In₂B₂PAs₃ in Cm
functional: PET-OMat-S (machine-learned potential)
E_f: 0.17 eV/atom

CaFeIrGe₂ in C2
functional: PET-OMat-S (machine-learned potential)
E_f: -0.49 eV/atom

Ru3GaGe2 in P6/mmm, P6/mmm order with 30% unlike pairs
functional: DFT (PBEsol)
E_f: 0.02 eV/atom

ordered Ir₂Mg₀.₅Zn₀.₅Hf in I4/mmm
functional: DFT (PBEsol)
E_f: -0.74 eV/atom

Mo₂ZrSe₅Te in P3m1
functional: rev-vdW-DF2
E_f: -0.64 eV/atom

AuAgPdSn in Ama2
functional: DFT (PBEsol)
E_f: -0.22 eV/atom

Sr₂Pd₄As₃Bi in P4̄m2
functional: SOGGA
E_f: -0.71 eV/atom

NaUO₃ (sodium uranate(V)) in Pm3̄m
functional: DFT (r2SCAN)
E_f: -3.15 eV/atom
lab value: NaUO3 (Pnma): formation enthalpy -1496 kJ/mol (298.15 K, solution calorimetry)

MgTaRh₂ in Fm3̄m
functional: AM05
remark: doubtful: it includes the strain energy of another functional's geometry
E_f: -0.52 eV/atom

SbGaH₆ in Fm3̄m
functional: hybrid DFT (HSE06)
remark: doubtful: it includes the strain energy of another functional's geometry
E_f: 0.39 eV/atom

Mg₂Pb₃GeSn₂Te₈ in C2/m
functional: hybrid DFT (HSE06)
E_f: -0.45 eV/atom

Cu2YMnSe4 in I-42m
functional: AM05
remark: doubtful: it includes the strain energy of another functional's geometry
E_f: -0.59 eV/atom